[r²SCAN] tetragonal Pb3O4: calculated Eg (direct) = 1.571 eV
[LDA] PbZrO3 (space group R-3): calculated Eg (direct) = 3.525 eV
[r²SCAN+D3(BJ)] C20H12N4S4 (space group C2/c), at 3 GPa: calculated Eg (direct) = 1.309 eV
[HSE06] In2Ge2O7 (space group P43212): calculated Eg (direct) = 3.689 eV; vs observed: In2Ge2O7 (C2/m): band gap = 4.43 eV
[HSE12s] Hg3Zn3SSe5 (space group #156), (0001) biaxial strain, ε = +2.4%: calculated Eg (direct) = 0.729 eV
[vdW-DF-cx] SnFBr (space group #11): calculated Eg (direct) = 2.286 eV
[HSE06] PbSnO3 (space group #127): calculated Eg (direct) = 3.811 eV; vs observed: PbSnO3 (Fd-3m): band gap = 2.8 eV (powder, UV-vis diffuse reflectance)
[HSE06] Cd5SSeTe3 (space group Cm): calculated Eg (direct) = 1.222 eV
[HSE06] Cd2Hg4Se3S3 (space group #1), (010) biaxial strain, ε∥ = +2%, ε⊥ = 0: calculated Eg (direct) = 0.532 eV, strain energy = 8.147 meV/atom, mean in-plane normal stress in the tension-positive convention = 2.474 GPa
[LDA] In3Al2B3P8 (space group #16), (010) biaxial strain, ε = +1%: calculated Eg (direct) = 0.573 eV
[HSE06+D3] Bi3SbS2Te4 (space group #160): calculated Eg (direct) = 1.049 eV
[mTASK] HfV2WO10 (space group #75), under 10 GPa pressure: calculated Eg (direct) = 1.554 eV
[HSE06+D3(BJ)] C13H10N4S5 (space group #5), under 0.5 GPa pressure: calculated Eg (direct) = 1.122 eV
[HSE06] CsHBr2 (space group #140): calculated Eg (direct) = 5.657 eV, Voigt–Reuss–Hill shear modulus = 4.41 GPa, Young's modulus (Voigt–Reuss–Hill average) = 11.41 GPa, elastic tensor component C11 = 15.08 GPa, elastic tensor component C12 = 8.61 GPa, elastic tensor component C13 = 5.73 GPa
[BLYP] Ga5Al3Sb8 (space group Amm2): calculated Eg (direct) = 0.394 eV
[r²SCAN+D3(BJ)] S (space group #15), strained +4.5% in shear between [010] and [001]: calculated Eg (direct) = 1.911 eV